Simulation summary

| formula | symmetry | case | experiment | method | remark | result |
|---|---|---|---|---|---|---|
| NiAgIn4 | P4/mmm | - | - | SevenNet-l3i5 (machine-learned potential) | - | shear modulus (Hill average) 14.29 GPa; Young's modulus (Hill average) 39.50 GPa; elastic constant C11 78.88 GPa; elastic constant C12 51.21 GPa; elastic constant C13 43.92 GPa; elastic constant C33 69.39 GPa |
| Ni₉FeTi₂ | P4/mmm | - | - | optB88-vdW | - | density of states within about 0.4 eV of the Fermi level 0.589 states/eV per atom; spin polarisation near the Fermi level -23.14 %; largest spin moment on one atom 3.011 μB |
| CdI2-type MgI₂ | P3̄m1 | - | volume = 34.18 Å³/atom (150 K, diffraction) | r2SCAN+rVV10 | - | volume 34.4 Å³ per atom |
| AlInO₃ | R3c | under biaxial strain of -1% in the (0001) plane | - | r²SCAN | - | lowest optical phonon at the zone centre (negative if imaginary) 154.0 cm⁻¹; mean electronic relative permittivity 3.809; long-wavelength refractive index (mean over directions) 1.952; birefringence (extraordinary less ordinary index) -0.053 |
| SrTa4O11 | P6322 | at 4 GPa | SrTa4O11 (P6322) at ambient pressure: volume = 13.05 Å³/atom (295 K, diffraction) | PBEsol | - | volume 12.8 Å³ per atom |
| L12 Cu₃Pt | - | - | - | WC | doubtful | mean Fermi velocity 4.979 10⁵ m/s |
| Na2LiNiH6 | Fm-3m | at 6 GPa | - | v2-sregTM | - | density of states within about 0.2 eV of the Fermi level 0.260 states/eV per atom |
| SnIn₂STe₂ | P3m1 | - | - | MACE-MPA-0 (machine-learned potential) | - | bulk modulus 39 GPa |
| GaRuMn₂ | P4/mmm | pressure: 8 GPa | - | SCAN | - | calculated band gap 0.00 eV |
| PtRh₅TaTi | Pmm2 | - | - | HSE06 | - | bulk modulus 282 GPa |
| SeO₂ | P4₂/mbc | - | refractive index = 1.76 (at 589 nm) | MGGAC | - | onset of strong absorption (10 per μm) 4.727 eV; reflectance at 589 nm 11.89 %; refractive index at 589 nm 2.053; extinction coefficient at 589 nm 0.000; refractive index at 193 nm 1.960; extinction coefficient at 193 nm 1.338 |
| Hf2FeIr2CoGa2 | P-4m2 | - | - | r²SCAN | doubtful | elastic constant C44 103.9 GPa; largest spin moment on one atom 1.411 μB |
| CdSnMg2O4 | Pmm2 | - | - | MACE-MPA-0 (machine-learned potential) | without LO-TO splitting | highest zone-center phonon 584 cm⁻¹ |
| GaFeO₄ | I4₁md | - | - | r²SCAN | - | formation energy -1.48 eV per atom |
| LiAu₆Fe₂ | C2/m | - | - | MACE-MPA-0 (machine-learned potential) | - | formation energy -0.01 eV per atom |
| Sr₄Sb₂Se | I4/mmm | - | - | r²SCAN | - | calculated band gap 1.11 eV |